Computed values

At the BEEF-vdW level, Cd2HgZnTeSe2S (Pm) shows a compression modulus of 41 GPa.

According to DFT-PBEsol, tetragonal PbLi2GeS4 (I-42m, #121) (remark: without LO-TO splitting) has a highest Γ-point phonon frequency of 392 cm⁻¹.

According to DFT-PBEsol, tetragonal AlGa6LaN8 (P-42m, #111) has an orientationally averaged refractive index in the long-wavelength limit of 2.580.

According to r2SCAN+rVV10+SOC, MgSc2Te4 (R-3m) has a formation enthalpy of -1.27 eV atom⁻¹.

At the HSE12s level, hexagonal PdPtNd2P2 (P-6m2, #187) (cell parameters taken from La2PtPdP2) shows a theoretical energy band gap of 0.00 eV.

According to DFT-PBEsol, tetragonal ordered NiAl0.5Ga0.5 (P4/mmm, #123) has a formation enthalpy of -0.55 eV atom⁻¹.

At the OFR2 level, monoclinic ordered Ba0.75Sr0.25C2 (C2, #5) shows a theoretical energy band gap of 2.23 eV.

At the DFT-r2SCAN level, BaSrHf3O8 (Cm) shows an atomic volume of 15.8 Å^3/atom.

According to DFT-PBEsol, trigonal InMgRbBr6 (P312, #149) has a theoretical direct band gap of 2.837 eV.

According to DFT (LDA), hexagonal SiPdGe (P-62m, #189) has a theoretical energy band gap of 0.00 eV.

At the PBEsol+DMFT level, NbN (P-62m) shows a largest screened d-shell local moment in the paramagnetic phase of 0.049 μ_B, a largest instantaneous d-shell magnetic moment of 1.626 μ_B and an effective mass enhancement of 1.071.

According to HSE06+D3(BJ), trigonal AsP (P-3m1, #164) (external pressure of 4 GPa) (remark: doubtful: the k-mesh, or the interpolation on it, may be too coarse) has a density of states within about 0.2 eV of the Fermi energy of 0.129 states/eV per atom.

According to r2SCAN+SOC, Cu2HgGeSe2Te2 (Fmm2) (-0.8% biaxial strain in the (010) plane) has a density of states within about 0.2 eV of the Fermi energy of 0.052 states/eV per atom.

According to DFT-HSE06, orthorhombic IrRu2W (Cmcm, #63) has a theoretical energy band gap of 0.00 eV.

At the DFT-r2SCAN level, cubic SnCuPdSc (F-43m, #216) shows a wavenumber of the lowest-lying optical phonon at the Brillouin zone centre (negative if imaginary) of 96.24 cm⁻¹.

According to DFT-PBEsol, monoclinic ordered Ba0.5Sr0.5LaAu2Sn2 (C2/m, #12) has an atomic volume of 27.1 Å^3/atom.

According to DFT-HSE06, rhombohedral SnPb3MgS5 (R3m, #160) has a formation enthalpy of -0.69 eV atom⁻¹.

At the DD-r2SCANH level, orthorhombic Y2S2Se (Immm, #71) shows a theoretical direct band gap of 3.574 eV.

At the DFT-PBEsol level, orthorhombic ordered AlP0.5As0.25Sb0.25 (Pmm2, #25) (remark: doubtful) shows a ⟨ε_∞⟩ of 9.777, an average κ_L at 300 K of 28.44 W/mK, a directionally averaged lattice thermal conductivity at 300 K without isotope scattering of 28.88 W/mK and an orientationally averaged refractive index in the long-wavelength limit of 3.127.

According to DFT-r2SCAN, La2AlNiO6 (C2/m) has a theoretical energy band gap of 0.43 eV.

At the DFT-HSE06 level, rhombohedral HfBi2MgO6 (R3, #146) (+1.5% shear, axes [11-20] and [0001]) (remark: doubtful: the k-points may have missed a band edge, or a crossing of bands) shows a theoretical energy band gap of 4.38 eV.

At the DFT-PBEsol level, orthorhombic AlWO4 (Cmmm, #65) (+1.2% equibiaxial strain in (010)) shows a density of states within about 0.2 eV of the Fermi energy of 0.225 states/eV per atom, an E(ε) − E(0) of 5.257 meV/atom and an average in-plane normal stress (+ tensile, − compressive) of 6.889 GPa.

According to MACE-MPA-0 (machine-learned potential), CdAl5 (P-1) (remark: doubtful) has a compression modulus of 69 GPa.

According to MACE-MPA-0+D3(BJ) (machine-learned potential), Sr2Al2Si2PN5 (P1) has a formation enthalpy of -1.17 eV atom⁻¹.

According to HISS, trigonal ordered Ba0.5Ca0.5AgP (P-3m1, #164) has an atomic volume of 23.3 Å^3/atom.

As measured, HfSiO4 (I41/amd) has a volume of 10.73 Å³/atom (diffraction). At the DFT-PBEsol level, hafnon (HfSiO4) shows an atomic volume of 10.7 Å^3/atom.

At the DFT-PBEsol level, Nb3HfCN3 (P4mm) shows a stiffness matrix element C33 of 638.1 GPa, a stiffness matrix element C44 of 106.8 GPa, a Poisson's ratio ν_H in the Hill approximation of 0.272, an aggregate compressional wave velocity V_P of 7.405 km s⁻¹, a transverse wave speed c_T in a polycrystalline solid of 4.147 km s⁻¹ and a Debye temperature Θ_D from the average sound velocity of 620.2 K.

According to DFT (LDA), tetragonal Cu2RhIr (P4mm, #99) has an atomic volume of 12.4 Å^3/atom.

According to DFT-PBEsol, tetragonal Al2AuAgLa8 (I4/mmm, #139) has a compression modulus of 38 GPa.

According to BLYP, tetragonal SnMgAgNaS4 (I-4, #82) has a formation enthalpy of -0.85 eV atom⁻¹.

At the DFT-PBEsol level, Cd2Pb2SeS3 (C2) (on the lattice of Cd2Hg2SeS3) shows a wavenumber of the lowest-lying optical phonon at the Brillouin zone centre (negative if imaginary) of -53.42 cm⁻¹.

At the PET-OMAD-S (machine-learned potential) level, CdCN2 (R-3m) shows a Debye temperature Θ_D from the average sound velocity of 301.0 K.